DFT results

Crystal  Space group  Theory  Volume per atom [Å³/atom]  experiment
C13H18N2O5  P-1  r2SCAN+rVV10  8.4  -
La2CoIr3Si4  P-4m2  DFT (r2SCAN)  17.4  -
Ho2OsB6  Pbam  DFT (r2SCAN)  10.6  -
In2GeI8  C2/m  r2SCAN+rVV10  41.5  -
Cr8ZnAl3  P4/mmm  DFT (r2SCAN)  13.4  -
Ba5In9  Cmcm  DFT (r2SCAN)  33.8  -
Ag2MnTi2S6  P-31m  DFT (r2SCAN)  19.1  -
La6As4P  Cmcm  r2SCAN+rVV10  30.0  -
K2HAsO4·6H2O  Cc  DFT (r2SCAN)  10.4  -
C8H12I2Se  C2/c  r2SCAN+rVV10  11.4  volume 11.67 Å³/atom (143 K, diffraction)
PtAuZn4  C2/m  DFT (r2SCAN)  17.4  -
Li2USnCl8  P-1  r2SCAN+U  28.4  -
Ba2ScInTe5  Cmc21  r2SCAN+rVV10  35.2  -
Sr3Al8  Immm  DFT (r2SCAN)  24.9  -
K5Cl4F  I4/mmm  r2SCAN+rVV10  28.3  -
Ti3Ta2Mo  P-1  DFT (r2SCAN)  17.1  -
P4S10  P-1  r2SCAN+rVV10  25.0  -
Dy(NO3)3  P21/c  r2SCAN+rVV10  12.1  -
K2Li2NpSe4  C2/m  r2SCAN+rVV10  25.8  -
K2Au2PuTe4  C2/m  r2SCAN+rVV10  30.7  -
Ti4Ir2Pd3  C2/m  DFT (r2SCAN)  15.2  -
LaAuBi  P63/mmc  r2SCAN+rVV10  28.1  -
Li4Ce3Sn4  Immm  DFT (r2SCAN)  24.4  -
La2Mg4NiAu  Amm2  DFT (r2SCAN)  23.6  -
MnHBr4  P-1  r2SCAN+U+rVV10  25.2  -
TiPd3Zn2  P4/mmm  DFT (r2SCAN)  14.4  -
SnMo5O8  P21/c  r2SCAN+U  13.1  -
CrV16O41  Pmm2  r2SCAN+U+rVV10  12.2  -
Bi4Mg(P2O7)4  P1  DFT (r2SCAN)  14.4  -
K2PtO3  P63/mcm  DFT (r2SCAN)  14.7  -
K2ZnPo2  Ibam  r2SCAN+rVV10  37.2  -
RbCo5S8  C2/m  DFT (r2SCAN)  16.3  -